{"compound": "alpha-Bi2Mo3O12", "method": "PBE", "remark": "it relaxed far from the starting structure", "unit-cell parameter a [Å]": 7.581, "b lattice parameter [Å]": 12.081, "unit cell dimension c [Å]": 11.919, "β [deg]": 108.13}
{"compound": "honeycomb IrNa2O3", "method": "PBE0", "unit-cell parameter a [Å]": 5.450, "b lattice parameter [Å]": 9.390, "unit cell dimension c [Å]": 5.588, "β [deg]": 109.32, "measured": "a = 5.427, b = 9.395, c = 5.614 Å (monoclinic honeycomb, single crystal, x-ray diffraction, on the paper's own axes)"}
{"compound": "gamma′-AlNi3", "space_group": "No. 221", "method": "vdW-DF3-opt2", "unit-cell parameter a [Å]": 3.541, "measured": "a = 3.56 Å"}
{"compound": "cubic Laves phase Al2Lu", "method": "HSEsol", "unit-cell parameter a [Å]": 7.693, "measured": "a = 7.742 Å (powder XRD)"}